DFT results

Formula; Symmetry; Method; Formation energy per atom [eV atom⁻¹]; expt.
As3Cd4K; R-3m; r2SCAN+rVV10; -0.34; -
Mg2InSbO6; R3; r2SCAN; -2.25; -
rhombohedral Bi2Te3; R-3m; optB86b-vdW; -0.22; formation enthalpy -77.4 kJ/mol (298 K)
BaO3Si; Pnma; r2SCAN; -3.22; BaO3Si (P212121): formation enthalpy -1623 kJ/mol (tabulated standard value)
CIn2Pu6; Fm-3m; r2SCAN; -0.44; -
Au4Ba3Sn4; Immm; r2SCAN; -0.72; -
Ni2TiSi; Fm-3m; r2SCAN; -0.64; -
AuMnPt2; P4/mmm; r2SCAN; -0.41; -
GaO3Sc; Pna2_1; r2SCAN; -2.95; -
La4SbSn2; I-42d; r2SCAN; -1.06; -
CuInMgTe3; Cm; r2SCAN; -0.57; -
PbZrO4; I41/a; r2SCAN; -2.31; -
As2CuSb; I-42d; r2SCAN; 0.04; -
HfSe4Te; P2/m; r2SCAN+rVV10; -0.76; -
Fe6Ga6Hf; Immm; r2SCAN; -0.25; -
ErHPo; P-6m2; r2SCAN; -1.07; -
layered LiCoO2; R-3m; r2SCAN+rVV10; -1.80; formation enthalpy -1.761 eV/atom (powder, 300 K)
Ag8BaPd4; I4/mmm; r2SCAN; -0.18; -
Fe4YZr; F-43m; r2SCAN; -0.08; -
BiS3Sc; P2_1/m; r2SCAN+D4; -1.28; -
FeIr5Al6; Cmmm; r2SCAN; -0.93; -
BaRe2O8·H2O; P-1; r2SCANh; -1.93; -
CaCuO6Se2; C2/c; r2SCAN+U; -1.50; -
chalcopyrite LiInTe2; I-42d; r2SCAN+rVV10; -0.75; -